Calculated properties

Mg2Sn2P3As [C2, #5] ((001) plane strained biaxially by +1.5%) was studied in HSE, where its longest distance from As to its first shell of neighbours equals 2.639 Å and its strain normal to the (001) plane equals -1.313 %.
MoGeO2 [C2/m, #12] ((010) plane strained biaxially by -2%) was studied in LDA (remark: doubtful), where its energy relative to the unstrained cell equals 9.727 meV/atom.
MgAg2Sn [P4/mmm, #123] was studied in rev-vdW-DF2, where its density of states within about 0.2 eV of the Fermi level equals 0.309 states/eV per atom.
Mo3RhAl4 [Cmmm] was studied in PET-OMat-S (machine-learned potential), where its lowest optical phonon at the zone centre (negative if imaginary) equals -47.59 cm⁻¹.
Within r²SCAN, TiNbC2 [R3m, #160] is found to have a calculated band gap of 0.00 eV.
GeSi3 [P-4m2] was studied in r²SCAN, where its lattice constant a equals 3.883 Å, its lattice constant c equals 5.488 Å, its density equals 3.148 g/cm³, its mean distance to the nearest neighbour equals 2.369 Å, its shortest distance from Ge to its first shell of neighbours equals 2.393 Å and its longest distance from Ge to its first shell of neighbours equals 2.393 Å.
HgI2 [Cmc21] (at 1 GPa) was studied in PBEsol+D3(BJ) (remark: doubtful), where its volume equals 31.7 Å³ per atom. Experimentally, HgI2 (Cmc21) at ambient pressure has a volume of 40.75 Å³/atom (diffraction).
Within GGA-PBEsol, Na2ScSbSe4 [P2/m, #10] is found to have a formation energy of -1.11 eV per atom.
Within r²SCAN, La2S2Se [Immm, #71] is found to have a volume of 33.4 Å³ per atom.
MgTiPd2 [Fm-3m, #225] (in the MgHfPd2 lattice) was studied in r²SCAN (remark: without LO-TO splitting), where its highest zone-center phonon frequency equals 254 cm⁻¹.
rhombohedral perovskite LaCuO3 was studied in r2SCAN+D3(BJ), where its density of states within about 0.2 eV of the Fermi level equals 0.252 states/eV per atom.
MgSbSe2I [C2/m] (+0.8% uniaxial strain along [100]) was studied in r²SCAN, where its energy relative to the unstrained cell equals 0.219 meV/atom and its uniaxial stress, positive in tension equals 0.305 GPa.
Zr6Ti4AgAu [I4/mmm, #139] was studied in HSE, where its density of states within about 0.4 eV of the Fermi level equals 0.830 states/eV per atom.
chalcopyrite Ga0.5Al0.5As was studied in optB88-vdW, where its volume equals 23.8 Å³ per atom.
Within r²SCAN, rhombohedral GeTe (remark: without LO-TO splitting) is found to have a highest zone-center phonon frequency of 158 cm⁻¹. Measurements on it find a highest zone-centre phonon of 122 cm⁻¹ (rhombohedral, A1 mode, Raman).
Y3Sc2GaN6 [Cmmm, #65] was studied in SG4 (remark: doubtful: the gap is so narrow that the bands may be inverted), where its mean electron effective mass equals 0.20 electron masses.